First-principles data

formula	symmetry	case	expt.	functional	remark	result
SnSrRb2IBr5	Pmmm, #47	at 2 gigapascals	-	LDA	-	mean atomic volume 36.4 Å³ per atom
Ni3PdRu4Si4	Pm, #6	+1% [010] uniaxial strain	-	r2SCAN	-	mean atomic volume 12.4 Å³ per atom
Ca2AuGe	Amm2	-	-	PBEsol	-	formation energy per atom -0.67 eV per atom
wurtzite cadmium sulfide	-	-	volume = 25.12 Å³/atom (diffraction)	optB88-vdW	-	mean atomic volume 26.1 Å³ per atom
BeAl	P-6m2	at 16 GPa	-	PBEsol	-	density of electronic states g(E) within roughly 0.2 eV on either side of the Fermi level 0.377 states/eV per atom; ⟨vF⟩ 11.45 10⁵ m/s
Ni6PtFe	Pmm2, #25	+1% equibiaxial strain in (010)	-	PBEsol	-	unit-cell edge length a 4.119 angstrom; cell length b 4.990 angstrom; length of lattice vector c 4.390 angstrom; density ρ 11.10 g cm⁻³; average distance from each atom to its closest neighbor 2.468 angstrom; shortest center-to-vertex distance in the Ni coordination polyhedron 2.438 angstrom
TaSbO5	Amm2, #38	-2.4% [010] uniaxial strain	-	PBE	-	conduction-band effective mass 0.48 mₑ
ordered CdSe0.5Te0.5	P3m1, #156	-	-	PBE	-	polycrystalline shear modulus in the Voigt-Reuss-Hill approximation 13.50 GPa; polycrystalline Young's modulus (Hill) 36.34 GPa; elastic stiffness constant C11 58.37 GPa; elastic stiffness constant C12 32.10 GPa; elastic stiffness constant C13 26.54 GPa
BiSbSeTe2	R3m, #160	-	-	optB88-vdW	-	lowest zone-center optical phonon frequency (negative if imaginary) 40.70 cm^-1
MoW2VS8	P3m1, #156	at 1 gigapascals	-	PBE	-	density of electronic states g(E) within roughly 0.4 eV on either side of the Fermi level 0.155 states/eV per atom; spin polarization near the Fermi level -21.29 %; maximum spin magnetic moment on a single atom 0.822 Bohr magnetons
Ba2SiN2Cl2	C2/m	-	-	SevenNet-0 (machine-learned potential)	without LO-TO splitting	highest optical phonon frequency at Γ 1038 cm^-1
Zn2Hg2CdTe5	Imm2, #44	+1.5% [100] uniaxial strain	-	PBEsol	doubtful: the gap is so narrow that the bands may be crossed or inverted	calculated lowest direct bandgap 0.073 eV